* magnesium silicon nitride (MgSiN2) [P-6m2, no. 187]: DFT (PBE) density ρ 3.328 g/cm³, mean NN distance 1.968 Å, cell length a 3.408 Å, c-axis lattice parameter 3.988 Å, average Si-site bond length (5 nearest neighbors) 1.978 Å [measured: MgSiN2 (Pna21): density = 3140 kg/m³ (ceramic, 300 K)]
* lithium iron nitride (Li3FeN2) [Ibam, no. 72]: DFT (LDA) computed bandgap energy 0.00 eV
* Pd3Fe [Pm-3m, no. 221], lattice fixed to that of Ni3Fe: DFT (PBEsol) net magnetic moment μ 0.96 μB/atom [measured: unstrained Pd3Fe (phase not stated): saturation moment per atom = 1.09 μB (atomically ordered, extrapolated to 0 K and infinite field, magnetic induction)]
* HgTiO2Cl2 [Pmm2, no. 25]: PBE+D3(BJ) density ρ 5.266 g/cm³, mean NN distance 2.178 Å, cell length a 3.391 Å, cell parameter along the b axis 3.731 Å, c-axis lattice parameter 8.756 Å, average Hg-site bond length (6 nearest neighbors) 2.562 Å
* TlInNP [R3m], at 6 GPa: PBE+D3(BJ) computed bandgap energy 0.00 eV
* niobium phosphide (NbP) [I4_1md, no. 109]: mBJ computed bandgap energy 0.00 eV [measured: band gap = 0 eV (non-centrosymmetric tetragonal, metallic, no gap)]
* PtPd3Si4 [R3, no. 146]: MACE-MPA-0 (machine-learned potential) modulus of rigidity (Hill average) 14.31 GPa, modulus of elasticity (Hill average) 41.30 GPa, C11 133.4 GPa, C12 109.0 GPa, C13 110.1 GPa, C33 185.6 GPa
* Ge2Bi2Te5 [Cm], +0.8% biaxial strain in the (001) plane: DFT (LDA) volume 31.4 Å3/atom
* B2 ruthenium monosilicide, under +3.6% shear between [001] and [110]: PET-OMat-S (machine-learned potential) softest optical mode frequency at q = 0 (negative if unstable) 186.0 cm^-1
* NdFeNi4 [P-6m2, no. 187]: DFT (PBEsol) volume 13.5 Å3/atom
* Sc3InN4 [C2/m, no. 12], -2% (001) biaxial strain: DFT (PBE) average electron effective mass 0.43 m₀
* zinc blende cadmium selenide, -1% (001) biaxial strain: DFT (PBEsol) softest optical mode frequency at q = 0 (negative if unstable) 167.6 cm^-1